Computed values

orthorhombic ZnGeN2 (Pna21) (-0.5% biaxial strain in the (100) plane) was studied in DFT (PBE), where its volume equals 12 Å^3/atom. When unstrained ZnGeN2 (Pna21) is measured, the volume is 11.40 Å³/atom (diffraction).

Li2MgMnF7 (Ima2) was studied in PBE+U, where its maximum site-projected spin moment equals 3.810 Bohr magnetons.

TiAg (Pm-3m) was studied in EAM (force field), where its c11 equals 121.7 GPa, its c12 equals 125.7 GPa and its c44 equals 70.58 GPa.

MoP (P63/mmc) was studied in DFT (PBEsol), where its N(E) within ~0.4 eV of EF equals 0.427 states/eV per atom.

A 2D sheet of NbOBrI (biaxial in-plane strain ε = +1.5%) was studied in HSE06@PBE, where its ionization energy equals 5.6 eV.

Within PBE+D3, CsPbI3 (I4/mcm) (+1.2% strain applied along the [100] axis) is found to have a calculated direct band gap of 1.418 eV.

Within r2SCAN meta-GGA, Co (Fd-3m) is found to have a volume of 11 Å^3/atom. Measurements on Co (Fm-3m) find a volume of 11.13 Å³/atom (291 K, diffraction).

Sc2S2Se (I-4m2) (under 3 GPa) was studied in PBE0, where its calculated VBM–CBM gap equals 1.9 eV.

LaBiAl2O6 (R32) was studied in HSE06@PBE, where its calculated direct band gap equals 3.955 eV.

Within EAM (force field), FeNi2 (I4/mmm) (+0.8% (001) biaxial strain) is found to have a ΔE vs. the undeformed cell of 0.893 meV atom⁻¹ and a mean biaxial stress (tension positive) of 1.678 GPa.

Within r2SCAN meta-GGA, Ga2S2Te (I4/mmm) is found to have a volume of 20 Å^3/atom.

Within DFT (PBE), W2N (P-31m) (-1% biaxial strain in the (0001) plane) is found to have a unit cell dimension a of 5.129 Å, a lattice parameter c of 4.898 Å, a volumetric mass density of 17.04 g/cm^3, an average nearest-neighbor distance of 2.080 Å, a shortest W–neighbor distance in the first coordination shell of 2.067 Å and a longest center-to-vertex distance in the W coordination polyhedron of 2.125 Å. Experimentally, unstrained W2N (cubic, Fm-3m) has a density of 17.7 g/cm³.

Within mBJ, ordered Mg0.5Zn0.5GeO2 (Pm) (ordered, space group Pm, 58% unlike pairs) is found to have a calculated VBM–CBM gap of 1.8 eV.

Within DFT (PBE), NaGe (I41/acd) is found to have a volumetric mass density of 2.390 g/cm^3, an average nearest-neighbor distance of 2.678 Å, a unit cell dimension a of 8.640 Å, a lattice parameter c of 14.24 Å and a Ge-site bond distance averaged over the first neighbor shell of 2.254 Å. As measured, NaGe (monoclinic, P21/c) has a density of 3.09 g/cm³.

MnSnN2 (P3m1) (-0.75% (0001) biaxial strain) was studied in rev-vdW-DF2, where its volume equals 15 Å^3/atom.

rock-salt VN (Fm-3m) was studied in DFT (PBEsol), where its N(E) within ~0.2 eV of EF equals 0.793 states/eV per atom.

Within r2SCAN+SOC, Zr4WSi5 (R-3m) (at 6 GPa) is found to have a calculated VBM–CBM gap of 0.0 eV.

Within PET-MAD-S 1.6 (machine-learned potential), Ca2FeMoO6 double perovskite (-1.5% (010) biaxial strain) is found to have a ΔE vs. the undeformed cell of 4.723 meV atom⁻¹ and a mean biaxial stress (tension positive) of -4.774 GPa.

Within PET-OMat-S (machine-learned potential), TaZn2 (Fd-3m) (-1% strain applied along the [111] axis) is found to have a ΔE vs. the undeformed cell of 0.989 meV atom⁻¹ and a longitudinal stress in uniaxial tension (+) or compression (−) of -2.149 GPa.

Within PET-OMAD-S+D3(BJ) (machine-learned potential), Sc6GaN7 (R-3m) is found to have a lowest q = 0 optical phonon frequency ν_opt (minus sign if imaginary) of 89.70 cm^-1.

HfZr6CN6 (Cm) ((100) in-plane biaxial strain of +1.5%, no out-of-plane cell relaxation) was studied in DFT-LDA (remark: doubtful), where its ΔE vs. the undeformed cell equals 10.65 meV atom⁻¹.

In2GaSb3 (Imm2) (+3.6% axial strain along [100] at fixed cross-section) was studied in DFT (PBEsol), where its longitudinal stress in uniaxial tension (+) or compression (−) equals 2.576 GPa.

Within DFT (PBE), ZrSiO4 (F-43m) is found to have a G_Hill of 20.21 GPa and a Young's modulus E in the Hill approximation of 56.91 GPa. In the lab, ZrSiO4 (phase not stated) shows a shear modulus of 109 GPa (isotropic average). In the lab, ZrSiO4 (zircon, I41/amd) shows a Young's modulus of 195 GPa (298 K).

NbTaN2 (Imm2) was studied in DFT (PBEsol), where its volume equals 11 Å^3/atom.